Simulation summary

* Li3Sr4As3F2 (No. 160): DFT (r2SCAN) bulk modulus 46 GPa
* intermetallic RuIr3 (No. 139): DFT (r2SCAN) bulk modulus 371 GPa [observed: Ir0.75Ru0.25 (alloy, Fm-3m): bulk modulus 332 GPa (X-ray diffraction in a diamond anvil cell)]
* niobium tungsten boride (NbW3B2) (No. 42): DFT (r2SCAN) bulk modulus 314 GPa
* technetium manganese boride (Tc2MnB3) (No. 62): DFT (r2SCAN) bulk modulus 288 GPa
* LiBC (No. 194): DFT (PBE) bulk modulus 153 GPa
* α-AlF3: DFT (PBE) bulk modulus 37 GPa [observed: bulk modulus 53.06 GPa (powder, 295 K, diamond-anvil X-ray diffraction)]
* cobalt beryllium silicide (Co2BeSi) (No. 225): DFT (r2SCAN) bulk modulus 242 GPa
* Cs3TlV2O6F2 (No. 164): r2SCAN+rVV10 bulk modulus 29 GPa
* Tl2TeCl6 (No. 14): r2SCAN+rVV10 bulk modulus 19 GPa
* intermetallic ZrPtSn (No. 216): DFT (r2SCAN) bulk modulus 146 GPa
* intermetallic PaAl4 (No. 74): DFT (r2SCAN) bulk modulus 100 GPa
* titanium iron beryllium germanide (TiFeBe2Ge) (No. 139): DFT (r2SCAN) bulk modulus 141 GPa